formula; symmetry; system; measured; method; V/N [Å³/atom]
Ge2N2O; Cmc21; -0.8% (001) biaxial strain; unstrained Ge2N2O (Cmc21): volume = 13.68 Å³/atom (diffraction); r2SCAN; 13.6